Computed values

MgGd3AlS7 (space group P63), point defect Al_i^×, 24-atom cell by DFT (r2SCAN) => total magnetic moment per cell 43 μB, max. atomic spin moment ms 7.207 μB
MnFeCo6Ni6 (space group P-6) by DFT (PBEsol) => net magnetic moment μ 1.3 μB per atom
V3FePt12 (space group P4/mmm), Au substituting for Pt (site 2 of 5), 8.33% Au by DFT (PBEsol) => electronic density of states near the Fermi level (within about 0.4 eV) 1.106 states/eV per atom, spin polarization near the Fermi level 22.61 %, total magnetic moment per cell 7.745 μB, max. atomic spin moment ms 3.291 μB
Cd2SeTe (space group Pmn21), (110) surface, 8.0 Å film by DFT (r2SCAN) => computed electronic band gap 1.3 eV
UAsS (space group P4/nmm), (001) surface, 7.9 Å film by TM (remark: doubtful: it includes the strain energy of another functional's geometry) => E_surf 0.7 J/m2
(001)-oriented HfCrAl4 surface (space group Pmma), 13.1 Å film by HSE12 (remark: doubtful: it includes the strain energy of another functional's geometry) => E_surf 0.7 J/m2
YSc4Ir5 (space group P4/mmm) by DFT-LDA (remark: doubtful: it includes the strain energy of another functional's geometry) => ΔEf -1.0 eV atom⁻¹
ScCu2Si2 (space group I4/mmm), point defect Ti_Sc, 1 in 5 by PET-OMat-S (machine-learned potential) => energy of substitution 1.1 eV
Rb3AlF6 (space group I4/m), point defect Vac_Rb^× (8-fold site), 30-atom cell, from the pure elements by SevenNet-0 (machine-learned potential) => energy of formation 4.5 eV
Mg2Au9 (space group C2/m), (001) surface, 6.2 Å film by DFT (PBEsol) => electronic density of states near the Fermi level (within about 0.2 eV) 0.354 states/eV per atom
(110)-oriented RuCuGa2 surface (space group P4/mmm), 4.4 Å film by WC => electronic density of states near the Fermi level (within about 0.2 eV) 0.605 states/eV per atom
Li6AsSb (space group P-6m2), neutral Li vacancy (next to 3 Sb), 24-atom cell by hybrid DFT (HSE06) => computed largest spacing between adjacent energy levels near the Fermi level 0.503 eV, computed energy of the lowest unoccupied state relative to the highest occupied state 0.000 eV
(100)-oriented Ba2ZnBi2 surface (space group Cmc21), 9.7 Å film by HISS => EA 2.9 eV
(100)-oriented MoPt5 surface (space group Cmmm), 7.8 Å film by MEAM (force field) => E_surf 2.4 J/m2
NiAs-type AlP (space group P63/mmc), neutral P interstitial, 48-atom cell, P-rich by DFT-LDA (remark: doubtful: it includes the strain energy of another functional's geometry) => energy of formation 1.9 eV
LaNiO3 (space group Imma), point defect Vac_O^× (5-fold site), 40-atom cell, from the pure elements by r2SCAN+rVV10 (remark: doubtful: it includes the strain energy of another functional's geometry) => energy of formation 2.8 eV
Ta4Mo3 (space group R3m) by SevenNet-0 (machine-learned potential) => ΔEf -0.2 eV atom⁻¹
LaHfNbN3 (space group P21/m), point defect Vac_Nb^×, 24-atom cell by DFT (r2SCAN) => avg. 1NN radial relaxation around the defect (+ outward, − inward) 0.121 Å, maximum host-atom displacement 0.189 Å
Au5Ag5Al2 (space group C2/m), point defect Hg_Al, 1 in 6 by DFT (r2SCAN) => energy of substitution 0.8 eV
Cs2TeCl4Br2 (space group I4/mmm) by rev-vdW-DF2 => ΔEf -1.5 eV atom⁻¹
GaGeSb (space group P-3m1), point defect Si_Ge, 1 in 8 by r2SCAN+SOC => energy of substitution 0.2 eV
(110)-oriented Ir4Rh4Ni surface (space group I4/mmm), 11.3 Å film by r2SCAN+rVV10 => vacuum work function 5.3 eV
Ra2MgF6 (space group I4/mmm), neutral Ra vacancy, 45-atom cell by DFT (r2SCAN) => avg. 1NN radial relaxation around the defect (+ outward, − inward) 0.125 Å, maximum host-atom displacement 0.250 Å
ordered HfS1.75Se0.25 (space group Cm), isolated sheet, 2 layers by HSE06+D3(BJ) (remark: doubtful) => electron effective mass 0.43 mₑ
Sc6ZnIn (space group P4/mmm), point defect Cd_Zn, 1 in 4 by DFT (PBEsol) => electronic density of states near the Fermi level (within about 0.4 eV) 1.384 states/eV per atom
(10-11)-oriented 4H-metallic silver surface (space group P63/mmc), 6.6 Å film by r2SCAN+D3(BJ) => vacuum work function 4.4 eV; vs expt.: Ag (Fm-3m): work function = 4.7 eV (photoelectric)
L12 MnPt3, point defect Al_Pt, 1 in 24 by DFT (r2SCAN) => lattice parameter a 3.905 Å, mean distance between the dopant and its 12 nearest neighbours 2.735 Å, relative change in volume per atom -0.199 %
(11-20)-oriented CdGaAsS surface (space group R3m), 16.2 Å film by PBEsol+D3(BJ) => EA 4.3 eV
PdSnTe4 (space group P2/m), neutral Sn interstitial, 24-atom cell, from the pure elements by DFT (r2SCAN) => energy of formation 1.1 eV
Pb6SnS7 (space group R-3) by DFT (PBEsol) => computed energy of the lowest unoccupied state relative to the highest occupied state 0.000 eV
Mn5Si3-type Zr5Si3 (space group P63/mcm), point defect Cd_Zr (15-fold site), 1 in 20 by optB88-vdW => electronic density of states near the Fermi level (within about 0.4 eV) 0.545 states/eV per atom
antifluorite dimagnesium germanide by TASK => computed largest spacing between adjacent energy levels near the Fermi level 0.864 eV, computed energy of the lowest unoccupied state relative to the highest occupied state 0.864 eV; vs expt.: band gap = 0.54 eV (polycrystal)